First-principles data

Formula  Space group  System  Theory  Atomic volume [Å³/atom]  experimental value
ZrCrN2  P4/mmm, tetragonal  +1.5% (001) biaxial strain  DFT-LDA  11  -
CuIn2PS2  I-4m2, tetragonal  pressure: 3 GPa  PET-OMat-S (machine-learned potential)  22  -
MoSSe  P-6m2  P-6m2 order with 35% unlike pairs  r2SCAN+D3(BJ)  19  -
Li4CaN2  I4_1/amd, tetragonal  +2.4% (001) biaxial strain  DFT (PBEsol)  13  -
SiO2  C2  -1% uniaxial strain along [010]  DFT (PBEsol)  17  unstrained SiO2 (P3221): volume = 12.54 Å³/atom (diffraction)
LiAuTe  Fddd  -3% uniaxial strain along [010]  PET-OMAD-S (machine-learned potential)  25  -
ZrSiO4  I-4m2  -  DFT (PBE)  12  ZrSiO4 (I41/amd): volume = 10.94 Å³/atom (diffraction)
CuSnO2  P4mm, tetragonal  -  rev-vdW-DF2  16  -
Ru2CoSn  Pm-3m, cubic  -  DFT (PBEsol)  14  -
WMoO6  P2_1/m, monoclinic  -  rev-vdW-DF2  13  -
MgCeLuGe2  Cmmm, orthorhombic  -  DFT (PBEsol)  22  -
Zn5S4Se  R3m  -1.5% uniaxial strain along [11-20]  DFT (PBE)  21  -
NiTi  P21/m  -4.5% biaxial strain in the (010) plane  rev-vdW-DF2  13  unstrained NiTi (P21/m): volume = 13.69 Å³/atom (diffraction)
elemental sulfur  P3_121, trigonal  -  r2SCAN meta-GGA  27  S (Fddd): volume = 25.52 Å³/atom (diffraction)
Sn3SiC4  P-43m, cubic  -  DFT (PBEsol)  14  -
Cd2SeTe  R3m, rhombohedral  -  MS2  31  -